Relaxed structures from a DFT study of Fe on Sc's site in Sc2O3 (Ia-3)

They can include metastable forms and reference structures, such as a clean host or a free molecule. Learned potentials proposed many of the starting structures, and made any amorphous part.

A periodic cell (FeO48Sc31, charge +3), relaxed in HSE06:
80
Lattice="0 0 -9.8336 0 9.8336 0 9.8336 0 0" pbc="T T T"
Fe 0.006 0.007 -9.827
Sc 4.924 0.006 -9.829
Sc 7.375 2.097 -9.817
Sc 2.481 2.833 -9.772
Sc 0.005 4.922 -9.828
Sc 4.922 4.924 -9.828
O 8.596 8.669 -9.091
O 3.552 1.304 -8.896
O 6.333 3.625 -8.889
O 1.388 6.268 -8.888
O 9.104 1.251 -8.66
O 5.866 6.331 -8.553
O 1.173 9.104 -8.58
O 0.938 3.555 -8.528
O 3.904 8.463 -8.539
O 6.268 0.945 -8.445
O 3.628 3.984 -8.43
O 8.55 5.943 -8.45
Sc 4.949 2.487 -7.711
Sc 0.018 7.376 -7.735
Sc 2.832 0.058 -7.352
Sc 7.04 4.944 -7.368
Sc 7.748 9.826 -7.363
Sc 2.123 4.951 -7.347
Sc 0.06 2.481 -7.002
Sc 4.902 7.38 -7.028
O 1.304 0.937 -6.28
O 8.565 3.979 -6.319
O 3.627 5.873 -6.291
O 8.899 8.455 -6.254
O 6.221 8.902 -6.321
O 3.983 1.403 -6.205
O 5.873 3.543 -6.207
O 0.943 6.333 -6.208
O 8.46 1.295 -5.931
O 1.403 3.63 -5.851
O 6.303 6.219 -5.861
O 3.516 8.565 -5.855
Sc 0.005 0.005 -4.911
Sc 4.923 0.005 -4.911
Sc 2.486 2.123 -4.885
Sc 7.38 2.808 -4.931
Sc 0.004 4.923 -4.91
Sc 4.923 4.923 -4.91
Sc 2.464 7.04 -4.891
Sc 7.36 7.722 -4.936
O 6.329 1.283 -3.968
O 3.542 3.626 -3.962
O 8.442 6.217 -3.97
O 1.384 8.551 -3.891
O 0.945 1.388 -3.565
O 8.902 3.511 -3.612
O 3.973 6.304 -3.616
O 5.863 8.443 -3.616
O 3.625 0.944 -3.502
O 6.218 3.973 -3.53
O 1.282 5.866 -3.503
O 8.541 8.908 -3.541
Sc 4.941 2.467 -2.794
Sc 9.786 7.364 -2.817
Sc 2.098 0.017 -2.457
Sc 2.808 4.902 -2.455
Sc 7.722 4.896 -2.474
Sc 7.015 9.788 -2.471
Sc 9.825 2.471 -2.085
Sc 4.896 7.359 -2.111
O 1.296 3.902 -1.372
O 6.217 5.862 -1.391
O 3.581 8.899 -1.379
O 5.941 1.385 -1.284
O 3.978 3.515 -1.267
O 8.906 6.291 -1.292
O 8.667 0.745 -1.238
O 0.745 8.598 -1.167
O 8.455 3.579 -0.935
O 3.51 6.222 -0.933
O 6.295 8.541 -0.928
O 1.252 1.173 -0.727
Sc 7.363 7.014 -0.048
Sc 2.47 7.749 -0.008

A periodic cell (FeO48Sc31, charge +3, net moment 2 μB), relaxed in HSE06:
80
Lattice="0 0 -9.8336 0 9.8336 0 9.8336 0 0" pbc="T T T"
Fe 0.009 0.009 -9.829
Sc 7.388 2.084 -9.81
Sc 2.463 2.833 -9.778
Sc 4.913 4.941 -9.831
O 8.605 8.644 -9.067
O 3.555 1.298 -8.91
O 1.398 6.267 -8.888
O 6.345 3.636 -8.804
O 9.072 1.246 -8.622
O 5.883 6.356 -8.57
O 1.216 9.078 -8.581
O 6.261 0.929 -8.459
O 0.93 3.572 -8.52
O 8.562 5.955 -8.457
O 3.911 8.457 -8.541
O 3.623 3.981 -8.446
Sc 4.913 2.432 -7.805
Sc 0.043 7.4 -7.747
Sc 2.82 0.058 -7.368
Sc 2.115 4.947 -7.352
Sc 7.109 5.029 -7.442
Sc 7.754 9.819 -7.36
Sc 0.054 2.472 -7.007
Sc 4.895 7.381 -7.036
O 1.33 0.952 -6.27
O 8.477 3.96 -6.307
O 3.625 5.877 -6.279
O 8.902 8.449 -6.256
O 6.219 8.871 -6.323
O 4.025 1.454 -6.204
O 0.939 6.333 -6.21
O 5.773 3.367 -6.131
O 8.474 1.285 -5.911
O 6.306 6.152 -5.882
O 3.512 8.587 -5.862
O 1.367 3.634 -5.849
Sc 0.016 -0.001 -4.912
Sc 4.929 0.003 -4.906
Sc 2.472 2.136 -4.878
Sc 7.442 2.764 -4.852
Sc -0.001 4.937 -4.907
Sc 2.451 7.048 -4.898
Sc 7.373 7.713 -4.936
Sc 4.893 4.977 -4.85
O 6.338 1.273 -3.955
O 3.543 3.643 -3.958
O 8.439 6.214 -3.969
O 1.387 8.55 -3.898
O 0.946 1.396 -3.568
O 8.913 3.512 -3.601
O 3.962 6.315 -3.609
O 5.864 8.439 -3.627
O 8.534 8.9 -3.563
O 3.629 0.953 -3.512
O 6.225 3.969 -3.537
O 1.275 5.868 -3.512
Sc 4.942 2.471 -2.792
Sc 9.783 7.371 -2.816
Sc 2.095 0.023 -2.463
Sc 7.724 4.899 -2.459
Sc 7.025 9.78 -2.471
Sc 2.799 4.909 -2.446
Sc 9.831 2.465 -2.066
Sc 4.897 7.374 -2.107
O 1.297 3.917 -1.371
O 6.216 5.864 -1.391
O 3.584 8.9 -1.387
O 5.939 1.392 -1.282
O 3.982 3.522 -1.265
O 8.907 6.283 -1.301
O 8.64 0.773 -1.232
O 0.769 8.605 -1.194
O 8.448 3.584 -0.921
O 3.517 6.219 -0.932
O 6.283 8.538 -0.945
O 1.248 1.211 -0.758
Sc 7.375 7.041 -0.076
Sc 0.022 4.928 -0.006
Sc 2.471 7.758 -0.012
Sc 4.928 9.825 -0.013

A periodic cell (FeO48Sc31, charge +3, net moment 4 μB), relaxed in HSE06 with forces of up to 0.13 eV/Å left:
80
Lattice="0 0 -9.8336 0 9.8336 0 9.8336 0 0" pbc="T T T"
Sc 7.382 2.076 -9.819
Sc 2.457 2.83 -9.786
O 8.599 8.638 -9.075
O 3.549 1.294 -8.92
O 1.391 6.26 -8.895
O 6.337 3.629 -8.812
O 9.064 1.24 -8.629
O 5.878 6.349 -8.58
O 1.21 9.07 -8.589
O 6.252 0.923 -8.468
O 0.921 3.566 -8.528
O 3.617 3.976 -8.454
O 8.556 5.949 -8.467
O 3.904 8.451 -8.548
Sc 4.904 2.428 -7.81
Sc 0.035 7.394 -7.754
Sc 7.103 5.021 -7.451
Sc 2.814 0.054 -7.377
Sc 2.11 4.939 -7.361
Sc 7.746 9.813 -7.368
Sc 0.049 2.465 -7.015
Sc 4.888 7.373 -7.047
O 1.321 0.943 -6.278
O 8.473 3.954 -6.314
O 3.62 5.871 -6.287
O 8.893 8.443 -6.266
O 6.21 8.865 -6.331
O 4.016 1.443 -6.212
O 0.932 6.325 -6.218
O 5.769 3.36 -6.138
O 8.467 1.279 -5.918
O 1.36 3.63 -5.857
O 6.298 6.147 -5.891
O 3.505 8.578 -5.872
Sc 2.465 2.131 -4.889
Sc 7.435 2.758 -4.86
Sc 9.827 4.93 -4.913
Sc 4.886 4.968 -4.86
Sc 2.445 7.039 -4.907
Sc 7.365 7.711 -4.944
Sc 0.009 9.825 -4.92
Sc 4.923 9.829 -4.915
O 6.332 1.266 -3.964
O 3.535 3.636 -3.965
O 8.431 6.208 -3.979
O 1.38 8.542 -3.908
O 0.939 1.389 -3.578
O 8.906 3.504 -3.609
O 3.957 6.309 -3.616
O 5.856 8.432 -3.634
O 8.528 8.893 -3.57
O 3.62 0.947 -3.522
O 6.218 3.963 -3.545
O 1.269 5.861 -3.519
Sc 4.934 2.462 -2.802
Sc 9.775 7.363 -2.825
Sc 2.086 0.018 -2.473
Sc 2.791 4.903 -2.454
Sc 7.719 4.894 -2.468
Sc 7.017 9.773 -2.479
Sc 9.825 2.458 -2.076
Sc 4.892 7.367 -2.111
O 1.29 3.911 -1.381
O 6.21 5.854 -1.398
O 3.574 8.892 -1.397
O 5.931 1.386 -1.291
O 3.976 3.515 -1.275
O 8.9 6.278 -1.309
O 8.632 0.767 -1.24
O 0.762 8.598 -1.202
O 6.276 8.533 -0.951
O 8.441 3.577 -0.929
O 3.511 6.212 -0.94
O 1.242 1.206 -0.767
Sc 7.367 7.037 -0.086
Fe 0.002 0.002 -0.004
Sc 0.017 4.922 -0.017
Sc 4.904 4.935 -0.005
Sc 2.464 7.75 -0.019
Sc 4.919 9.818 -0.022

A periodic cell (FeO48Sc31, charge +1, net moment 2 μB), relaxed in HSE06:
80
Lattice="0 0 -9.8336 0 9.8336 0 9.8336 0 0" pbc="T T T"
Sc 7.392 2.069 -9.816
Sc 2.453 2.809 -9.796
O 8.572 8.619 -9.038
O 3.553 1.301 -8.902
O 6.321 3.62 -8.896
O 1.384 6.247 -8.899
O 9.021 1.274 -8.608
O 5.861 6.324 -8.557
O 1.213 9.034 -8.574
O 0.934 3.558 -8.534
O 8.542 5.912 -8.455
O 3.919 8.454 -8.546
O 6.243 0.935 -8.449
O 3.621 3.975 -8.445
Sc 0.014 7.39 -7.766
Sc 4.935 2.469 -7.727
Sc 2.805 0.039 -7.379
Sc 2.108 4.936 -7.367
Sc 7.026 4.93 -7.381
Sc 7.764 9.823 -7.392
Sc 0.034 2.456 -7.029
Sc 4.901 7.378 -7.032
O 1.299 0.935 -6.28
O 8.552 3.974 -6.323
O 3.621 5.864 -6.301
O 8.896 8.447 -6.251
O 6.212 8.893 -6.325
O 3.974 1.391 -6.215
O 5.863 3.536 -6.214
O 0.938 6.322 -6.217
O 8.452 1.29 -5.908
O 1.391 3.623 -5.86
O 6.296 6.212 -5.868
O 3.511 8.554 -5.865
Sc 4.916 0 -4.919
Sc 9.833 -0.001 -4.919
Sc 2.469 2.108 -4.9
Sc 7.375 2.805 -4.933
Sc -0.001 4.917 -4.919
Sc 4.915 4.916 -4.919
Sc 2.456 7.027 -4.906
Sc 7.362 7.726 -4.938
O 6.321 1.279 -3.973
O 3.535 3.621 -3.97
O 8.44 6.21 -3.979
O 1.38 8.542 -3.931
O 0.935 1.387 -3.588
O 8.892 3.51 -3.621
O 3.968 6.297 -3.624
O 5.856 8.442 -3.623
O 8.532 8.898 -3.558
O 3.619 0.94 -3.513
O 6.21 3.969 -3.538
O 1.279 5.86 -3.515
Sc 4.93 2.455 -2.808
Sc 9.797 7.377 -2.81
Sc 2.804 4.902 -2.458
Sc 7.724 4.897 -2.472
Sc 7.026 9.794 -2.459
Sc 2.066 0.01 -2.447
Sc 9.817 2.443 -2.072
Sc 4.896 7.364 -2.11
O 1.289 3.92 -1.383
O 6.21 5.857 -1.394
O 3.587 8.899 -1.39
O 8.618 0.799 -1.264
O 5.912 1.379 -1.292
O 3.971 3.51 -1.281
O 8.897 6.276 -1.304
O 0.811 8.558 -1.231
O 8.446 3.585 -0.939
O 3.51 6.213 -0.943
O 6.279 8.532 -0.937
O 1.259 1.214 -0.8
Fe 9.833 0 -0.002
Sc 4.916 4.917 -0.002
Sc 9.832 4.916 -0.003
Sc 7.378 7.024 -0.043
Sc 2.439 7.763 -0.022
Sc 4.915 9.832 -0.003

A periodic cell (FeO48Sc31, charge +1, net moment 4 μB), relaxed in HSE06:
80
Lattice="0 0 -9.8336 0 9.8336 0 9.8336 0 0" pbc="T T T"
Sc 7.378 2.093 -9.787
Sc 2.459 2.814 -9.791
O 8.576 8.644 -9.047
O 3.54 1.303 -8.903
O 6.31 3.629 -8.888
O 1.384 6.25 -8.899
O 5.86 6.326 -8.559
O 1.211 9.04 -8.588
O 8.907 1.391 -8.526
O 0.939 3.557 -8.536
O 8.541 5.92 -8.453
O 3.917 8.455 -8.549
O 6.212 0.934 -8.438
O 3.616 3.976 -8.449
Sc 0.013 7.388 -7.76
Sc 4.925 2.469 -7.725
Sc 2.81 0.041 -7.377
Sc 7.749 0.033 -7.369
Sc 2.1 4.934 -7.368
Sc 7.025 4.933 -7.374
Sc 0.007 2.467 -7.021
Sc 4.903 7.386 -7.033
O 1.293 0.936 -6.29
O 8.543 3.984 -6.313
O 3.621 5.864 -6.306
O 8.89 8.459 -6.262
O 6.211 8.898 -6.317
O 3.968 1.39 -6.216
O 5.858 3.535 -6.212
O 0.935 6.326 -6.223
O 8.446 1.292 -5.858
O 1.393 3.63 -5.852
O 6.295 6.216 -5.871
O 3.514 8.554 -5.87
Sc 4.915 -0.001 -4.919
Sc 9.832 0 -4.92
Sc 2.461 2.106 -4.901
Sc 7.372 2.812 -4.921
Sc 4.916 4.917 -4.919
Sc 9.832 4.917 -4.92
Sc 2.459 7.023 -4.916
Sc 7.37 7.726 -4.938
O 6.316 1.28 -3.969
O 3.536 3.617 -3.968
O 8.438 6.202 -3.985
O 1.384 8.542 -3.979
O 0.941 1.373 -3.576
O 8.897 3.508 -3.615
O 3.973 6.297 -3.627
O 5.864 8.444 -3.623
O 3.62 0.935 -3.521
O 6.209 3.969 -3.532
O 1.288 5.848 -3.527
O 8.539 8.897 -3.549
Sc 4.929 2.447 -2.803
Sc 9.825 7.366 -2.817
Sc 2.808 4.901 -2.464
Sc 7.729 4.898 -2.47
Sc 2.084 9.799 -2.469
Sc 7.021 9.792 -2.462
Sc 9.818 2.445 -2.078
Sc 4.906 7.364 -2.117
O 1.29 3.913 -1.386
O 6.214 5.857 -1.389
O 3.622 8.899 -1.4
O 8.62 0.792 -1.25
O 5.914 1.377 -1.29
O 3.97 3.507 -1.28
O 8.892 6.274 -1.303
O 0.923 8.441 -1.314
O 8.447 3.584 -0.939
O 3.522 6.205 -0.949
O 6.29 8.53 -0.935
O 1.255 1.189 -0.792
Sc 2.453 7.741 -0.053
Sc 4.915 0.001 -0.002
Fe 9.832 0 -0.002
Sc -0.001 4.917 -0.002
Sc 4.916 4.915 -0.003
Sc 7.372 7.019 -0.047

A periodic cell (FeO48Sc31, charge +3), relaxed in DD-RSH-CAM with forces of up to 0.17 eV/Å left:
80
Lattice="0 0 -9.8336 0 9.8336 0 9.8336 0 0" pbc="T T T"
Sc 2.457 2.8 -9.794
Sc 0.023 4.92 -9.828
Sc 2.445 7.765 -9.831
O 8.585 8.623 -9.028
O 3.569 1.3 -8.887
O 6.348 3.618 -8.865
O 1.389 6.249 -8.888
O 9.078 1.231 -8.641
O 5.869 6.325 -8.559
O 1.234 9.021 -8.553
O 0.947 3.556 -8.526
O 3.933 8.463 -8.539
O 6.267 0.941 -8.446
O 3.632 3.962 -8.438
O 8.548 5.915 -8.449
Sc 4.926 2.455 -7.725
Sc 0.038 7.403 -7.747
Sc 2.798 0.037 -7.384
Sc 2.124 4.945 -7.354
Sc 7.053 4.961 -7.391
Sc 7.778 9.805 -7.39
Sc 0.069 2.456 -7.029
Sc 4.89 7.395 -7.04
O 1.314 0.955 -6.266
O 8.558 3.979 -6.333
O 3.631 5.887 -6.292
O 6.223 8.892 -6.329
O 3.988 1.413 -6.202
O 5.88 3.519 -6.199
O 0.95 6.325 -6.205
O 8.905 8.463 -6.237
O 8.461 1.308 -5.921
O 1.387 3.633 -5.853
O 6.317 6.211 -5.877
O 3.522 8.574 -5.861
Sc 0.019 0.004 -4.897
Sc 4.909 0.005 -4.903
Sc 2.47 2.13 -4.879
Sc 7.393 2.791 -4.908
Sc 0.019 4.94 -4.901
Sc 4.899 4.941 -4.899
Sc 2.454 7.054 -4.894
Sc 7.382 7.73 -4.923
O 6.336 1.291 -3.962
O 3.542 3.639 -3.964
O 8.442 6.222 -3.957
O 1.379 8.552 -3.896
O 0.947 1.392 -3.571
O 8.881 3.516 -3.616
O 3.962 6.305 -3.619
O 5.872 8.454 -3.625
O 8.541 8.9 -3.552
O 3.626 0.958 -3.506
O 6.205 3.982 -3.528
O 1.276 5.879 -3.507
Sc 4.916 2.47 -2.783
Sc 9.799 7.395 -2.79
Sc 7.725 4.905 -2.459
Sc 2.081 0.025 -2.426
Sc 2.792 4.919 -2.448
Sc 7.042 9.8 -2.445
Sc 9.832 2.434 -2.068
Sc 4.891 7.369 -2.116
O 1.292 3.919 -1.367
O 6.213 5.856 -1.389
O 3.577 8.896 -1.374
O 8.621 0.81 -1.266
O 5.919 1.38 -1.287
O 3.968 3.521 -1.272
O 8.895 6.283 -1.292
O 0.771 8.611 -1.186
O 8.444 3.587 -0.932
O 3.522 6.221 -0.938
O 6.28 8.531 -0.943
O 1.254 1.218 -0.783
Fe 0.015 0.004 -0.004
Sc 7.409 2.06 0.001
Sc 4.899 4.93 -0.006
Sc 7.389 7.046 -0.04
Sc 4.909 9.825 -0.007

A periodic cell (FeO48Sc31, charge +3, net moment 2 μB), relaxed in DD-RSH-CAM with forces of up to 0.18 eV/Å left:
80
Lattice="0 0 -9.8336 0 9.8336 0 9.8336 0 0" pbc="T T T"
Fe 0.235 0.082 -9.818
Sc 2.47 2.837 -9.82
Sc 0.034 4.945 -9.83
Sc 4.881 4.94 -9.819
Sc 4.926 9.819 -9.828
Sc 7.31 2.189 -9.709
O 3.529 1.29 -8.909
O 1.404 6.228 -8.867
O 8.334 8.529 -8.853
O 8.911 1.238 -8.669
O 6.322 3.655 -8.746
O 5.867 6.327 -8.57
O 0.916 3.548 -8.536
O 8.561 6.02 -8.451
O 3.959 8.46 -8.542
O 1.268 8.95 -8.475
O 6.197 0.964 -8.424
O 3.612 3.974 -8.447
Sc 4.841 2.413 -7.778
Sc 0.111 7.39 -7.668
Sc 2.812 0.013 -7.364
Sc 2.12 4.917 -7.352
Sc 7.124 5.079 -7.426
Sc 7.684 0.037 -7.29
Sc 0.026 2.458 -7.032
Sc 4.894 7.382 -7.033
O 1.306 0.957 -6.294
O 8.459 3.969 -6.307
O 3.63 5.863 -6.274
O 6.202 8.876 -6.288
O 3.984 1.425 -6.209
O 0.955 6.316 -6.2
O 8.885 8.462 -6.232
O 5.778 3.349 -6.114
O 8.476 1.305 -5.878
O 1.345 3.626 -5.865
O 6.304 6.167 -5.88
O 3.516 8.555 -5.869
Sc 0.026 0.006 -4.909
Sc 4.897 0.004 -4.923
Sc 2.463 2.133 -4.904
Sc 0 4.945 -4.907
Sc 2.453 7.043 -4.898
Sc 7.375 7.713 -4.92
Sc 7.459 2.774 -4.835
Sc 4.892 4.996 -4.838
O 6.303 1.285 -3.977
O 3.556 3.644 -3.967
O 8.449 6.225 -3.964
O 1.382 8.549 -3.946
O 0.956 1.398 -3.604
O 8.928 3.55 -3.608
O 6.236 3.968 -3.551
O 3.965 6.318 -3.608
O 5.847 8.437 -3.636
O 3.636 0.964 -3.525
O 1.289 5.871 -3.524
O 8.538 8.923 -3.521
Sc 4.94 2.475 -2.799
Sc 9.83 7.389 -2.787
Sc 2.123 0.01 -2.471
Sc 2.812 4.927 -2.454
Sc 7.731 4.905 -2.466
Sc 6.96 9.782 -2.518
Sc 0.089 2.536 -2.126
Sc 4.893 7.379 -2.106
O 8.709 0.706 -1.5
O 1.308 3.998 -1.369
O 6.195 5.831 -1.394
O 3.627 8.901 -1.382
O 6.001 1.402 -1.268
O 3.994 3.531 -1.275
O 8.883 6.267 -1.297
O 0.91 8.518 -1.245
O 6.293 8.531 -0.96
O 1.385 1.315 -0.906
O 8.474 3.532 -0.929
O 3.529 6.216 -0.937
Sc 7.31 6.987 -0.106
Sc 2.472 7.736 -0.009

A periodic cell (FeO48Sc31, charge +2, net moment 3 μB), relaxed in DD-RSH-CAM with forces of up to 0.19 eV/Å left:
80
Lattice="0 0 -9.8336 0 9.8336 0 9.8336 0 0" pbc="T T T"
Fe 0.23 0.066 -9.821
Sc 2.478 2.821 -9.818
Sc 0.008 4.93 -9.828
Sc 4.88 4.918 -9.832
Sc 4.91 9.828 -9.819
Sc 7.3 2.173 -9.747
O 3.54 1.3 -8.892
O 6.302 3.641 -8.875
O 1.391 6.213 -8.876
O 8.315 8.505 -8.869
O 8.91 1.227 -8.703
O 5.833 6.288 -8.553
O 0.921 3.534 -8.546
O 3.952 8.458 -8.543
O 1.254 8.934 -8.476
O 6.201 0.975 -8.415
O 3.613 3.971 -8.444
O 8.531 5.988 -8.438
Sc 4.892 2.471 -7.692
Sc 0.082 7.353 -7.669
Sc 2.811 0.02 -7.368
Sc 2.12 4.911 -7.361
Sc 7.017 4.952 -7.351
Sc 7.688 0.044 -7.302
Sc 0.028 2.469 -7.033
Sc 4.894 7.375 -7.028
O 1.29 0.95 -6.298
O 8.546 3.983 -6.329
O 3.619 5.861 -6.293
O 6.198 8.895 -6.297
O 3.959 1.388 -6.206
O 5.86 3.554 -6.213
O 0.953 6.308 -6.203
O 8.878 8.461 -6.237
O 8.456 1.32 -5.902
O 1.37 3.616 -5.869
O 6.292 6.224 -5.866
O 3.515 8.547 -5.868
Sc 0.01 0.007 -4.921
Sc 4.893 0.003 -4.926
Sc 2.463 2.116 -4.909
Sc 7.362 2.82 -4.935
Sc 4.912 4.92 -4.915
Sc 9.83 4.926 -4.918
Sc 2.466 7.03 -4.901
Sc 7.361 7.716 -4.931
O 6.292 1.289 -3.992
O 3.541 3.62 -3.97
O 8.447 6.227 -3.974
O 1.368 8.541 -3.955
O 0.95 1.385 -3.612
O 8.902 3.541 -3.636
O 3.965 6.298 -3.623
O 5.842 8.436 -3.636
O 3.625 0.944 -3.523
O 6.218 3.961 -3.547
O 1.286 5.867 -3.528
O 8.534 8.934 -3.514
Sc 4.926 2.463 -2.812
Sc 9.82 7.375 -2.795
Sc 2.813 4.919 -2.473
Sc 7.725 4.895 -2.486
Sc 2.119 9.826 -2.473
Sc 6.937 9.776 -2.517
Sc 0.079 2.54 -2.145
Sc 4.887 7.36 -2.119
O 8.709 0.698 -1.507
O 1.3 3.991 -1.377
O 6.186 5.823 -1.403
O 3.621 8.891 -1.381
O 5.974 1.383 -1.281
O 3.979 3.518 -1.287
O 8.871 6.254 -1.301
O 0.907 8.498 -1.25
O 8.471 3.522 -0.956
O 1.389 1.299 -0.918
O 3.518 6.212 -0.947
O 6.286 8.516 -0.947
Sc 7.292 6.947 -0.075
Sc 2.466 7.724 -0.011

A periodic cell (FeO48Sc31, charge +1, net moment 4 μB), relaxed in DD-RSH-CAM:
80
Lattice="0 0 -9.8336 0 9.8336 0 9.8336 0 0" pbc="T T T"
Sc 7.38 2.083 -9.828
Sc 2.465 2.813 -9.826
O 3.558 1.304 -8.893
O 6.316 3.611 -8.896
O 1.369 6.255 -8.889
O 8.464 8.535 -8.924
O 9 1.279 -8.604
O 1.215 9.014 -8.565
O 6.243 0.942 -8.457
O 0.939 3.549 -8.539
O 8.537 5.865 -8.455
O 5.854 6.303 -8.543
O 3.916 8.456 -8.538
O 3.626 3.979 -8.449
Sc 4.931 2.468 -7.732
Sc 9.802 7.364 -7.75
Sc 2.82 0.047 -7.371
Sc 2.108 4.932 -7.374
Sc 7.022 4.918 -7.373
Sc 7.734 9.793 -7.385
Sc 0.039 2.462 -7.022
Sc 4.902 7.371 -7.028
O 1.306 0.936 -6.29
O 8.548 3.965 -6.312
O 3.615 5.87 -6.296
O 6.207 8.885 -6.309
O 3.973 1.382 -6.22
O 5.865 3.534 -6.217
O 0.938 6.307 -6.218
O 8.892 8.444 -6.222
O 8.461 1.292 -5.915
O 1.385 3.619 -5.868
O 6.291 6.212 -5.865
O 3.516 8.552 -5.865
Sc 4.916 0 -4.919
Sc 9.832 0 -4.918
Sc 2.466 2.114 -4.907
Sc 7.382 2.802 -4.931
Sc 4.915 4.915 -4.92
Sc 9.832 4.917 -4.919
Sc 2.449 7.03 -4.908
Sc 7.365 7.72 -4.933
O 6.315 1.28 -3.974
O 3.539 3.621 -3.972
O 8.445 6.216 -3.971
O 1.369 8.54 -3.922
O 0.941 1.389 -3.617
O 8.893 3.526 -3.621
O 3.967 6.299 -3.622
O 5.858 8.45 -3.618
O 3.624 0.949 -3.529
O 6.218 3.965 -3.543
O 1.284 5.868 -3.527
O 8.525 8.894 -3.548
Sc 4.931 2.463 -2.812
Sc 9.792 7.369 -2.816
Sc 2.097 0.04 -2.454
Sc 2.808 4.916 -2.464
Sc 7.725 4.901 -2.464
Sc 7.012 9.789 -2.468
Sc 0.027 2.468 -2.089
Sc 4.9 7.364 -2.105
O 1.294 3.967 -1.385
O 6.207 5.854 -1.39
O 3.588 8.892 -1.38
O 8.616 0.818 -1.275
O 5.912 1.376 -1.3
O 3.977 3.529 -1.296
O 8.891 6.286 -1.298
O 0.831 8.555 -1.234
O 1.367 1.298 -0.916
O 8.462 3.578 -0.949
O 3.515 6.221 -0.942
O 6.273 8.53 -0.947
Sc 4.917 -0.001 -0.001
Fe 9.832 0 -0.002
Sc -0.001 4.917 -0.004
Sc 4.916 4.916 -0.003
Sc 7.364 7.021 -0.011
Sc 2.451 7.748 -0.011

A periodic cell (FeO48Sc31, net moment 5 μB), relaxed in DD-RSH-CAM with forces of up to 0.12 eV/Å left:
80
Lattice="0 0 -9.8336 0 9.8336 0 9.8336 0 0" pbc="T T T"
Sc 7.386 2.084 -9.828
Sc 2.452 2.809 -9.823
O 3.545 1.297 -8.897
O 6.305 3.622 -8.892
O 1.382 6.225 -8.896
O 8.484 8.559 -8.942
O 8.936 1.349 -8.562
O 6.224 0.938 -8.451
O 0.941 3.549 -8.535
O 8.537 5.87 -8.458
O 5.857 6.305 -8.547
O 3.963 8.451 -8.544
O 1.272 8.935 -8.489
O 3.622 3.979 -8.448
Sc 0.003 7.388 -7.753
Sc 4.919 2.462 -7.732
Sc 2.806 0.008 -7.387
Sc 2.106 4.925 -7.371
Sc 7.021 4.924 -7.377
Sc 7.75 9.826 -7.391
Sc 0.011 2.451 -7.028
Sc 4.912 7.376 -7.026
O 1.298 0.938 -6.292
O 8.541 3.974 -6.309
O 3.622 5.863 -6.298
O 6.213 8.89 -6.308
O 3.976 1.382 -6.215
O 5.858 3.537 -6.216
O 0.941 6.309 -6.214
O 8.893 8.448 -6.226
O 8.451 1.295 -5.874
O 1.384 3.624 -5.859
O 6.294 6.213 -5.861
O 3.526 8.541 -5.863
Sc 9.832 0 -4.921
Sc 2.461 2.104 -4.918
Sc 7.374 2.813 -4.926
Sc 4.915 4.915 -4.918
Sc 9.832 4.916 -4.92
Sc 2.457 7.022 -4.911
Sc 7.371 7.727 -4.923
Sc 4.915 9.832 -4.919
O 6.304 1.291 -3.976
O 3.533 3.62 -3.978
O 8.447 6.208 -3.978
O 1.377 8.54 -3.964
O 0.938 1.383 -3.612
O 8.891 3.524 -3.623
O 3.974 6.296 -3.624
O 5.857 8.45 -3.624
O 3.617 0.943 -3.53
O 6.209 3.971 -3.541
O 1.29 5.857 -3.53
O 8.535 8.893 -3.547
Sc 4.918 2.458 -2.814
Sc 9.823 7.38 -2.809
Sc 2.813 4.911 -2.46
Sc 7.724 4.907 -2.467
Sc 7.026 9.825 -2.452
Sc 2.083 0.006 -2.446
Sc 9.829 2.445 -2.085
Sc 4.91 7.371 -2.108
O 1.295 3.963 -1.383
O 6.209 5.855 -1.388
O 3.609 8.896 -1.385
O 8.559 0.898 -1.35
O 5.868 1.382 -1.297
O 3.973 3.526 -1.293
O 8.889 6.283 -1.303
O 0.894 8.485 -1.276
O 1.349 1.275 -0.897
O 8.449 3.608 -0.942
O 3.526 6.214 -0.945
O 6.286 8.535 -0.943
Fe -0.001 0.001 -0.002
Sc 4.917 0.001 -0.002
Sc 0.001 4.916 -0.003
Sc 4.914 4.915 -0.004
Sc 7.38 7.026 -0.014
Sc 2.443 7.749 -0.011
